crystal & symmetry & case & expt. & functional & calculated band gap [eV] \\
\hline
tetragonal yttrium germanide (Y$_{3}$Ge$_{2}$) & P4/mbm & - & - & HISS & 0.0 \\
(110)-oriented cubic Ac1 Cl1 S1 surface & F-43m & 17.2 Å thin film & - & HISS & 4.6 \\
(101)-oriented tetragonal silver difluoride surface & I4/mcm & 3.7 Å thin film & bulk AgF2 (alpha-AgF2, Pbca): band gap = 2.2 eV (ceramic, spectroscopic ellipsometry) & r2SCAN & 0.0 \\
monoclinic aluminum bismuth selenide (AlBiSe) & P2$_{1}$/m & - & - & HSE06+D3 & 1.1 \\
tetragonal RuAl$_{2}$ intermetallic & I4/mmm & (001) surface plane, 8.4 Å thin film & bulk RuAl2 (Fddd): band gap = 0.3 eV (polycrystal, 95% dense, Arrhenius fit of resistivity above 500 K) & revTPSS & 0.0 \\
trigonal CuPd$_{6}$AuSn$_{4}$ intermetallic & P-3m1 & (10-10) surface plane, 7.8 Å thin film & - & HSEsol & 0.0 \\
tetragonal Zr$_{3}$In$_{2}$Ga intermetallic & P4/mmm & - & - & HISS & 0.0 \\
trigonal tin tungsten selenide (Sn$_{3}$WSe$_{8}$) & P-3m1 & - & - & HISS & 0.0 \\
(10-11)-oriented trigonal Mg2 O8 P2 Sr1 surface & P-3 & 3.9 Å thin film & - & HSE12s & 5.9 \\
tetragonal hafnium iron germanide (HfFe$_{4}$Ge$_{6}$) & I-42m & - & - & HSE06 & 0.7 \\
Sr4YPt4 & C2/m & - & - & r2SCAN & 0.0 \\
monoclinic PtCuAl$_{4}$ intermetallic & C2/m & (001) surface plane, 7.0 Å thin film & - & SG4 & 0.0 \\